| formula | symmetry | case | method | volume [Å³ per atom] | measured |
|---|---|---|---|---|---|
| cubic SrZrO3 | Pm-3m | at 5 GPa | GGA-PBE | 14.1 | SrZrO3 (Pnma) at ambient pressure: volume 13.79 Å³/atom (diffraction) |
| W2Ti2Si3Ge | Pmm2 | - | GGA-PBEsol | 14.6 | - |
| Cs2Pb2Cl3Br3 | P-4m2 | - | GGA-PBEsol | 38.1 | - |
| ScGaP2O8 | P-4 | -2% biaxial strain in the (001) plane | PET-OMAD-S (machine-learned potential) | 16.7 | - |
| La3Y3TaNbO14 | No. 1 | (001) biaxial strain, ε = +0.8% | SevenNet-0 (machine-learned potential) | 14.6 | - |
| WC-type chromium monocarbide | - | - | GGA-PBEsol | 8.0 | - |
| Sn3HfF10 | No. 47 | pressurized to 6 GPa | GGA-PBE | 13.1 | - |
| β-titanium | - | - | GFN1-xTB (tight binding) | 17.8 | volume 17.68 Å³/atom (298 K, diffraction) |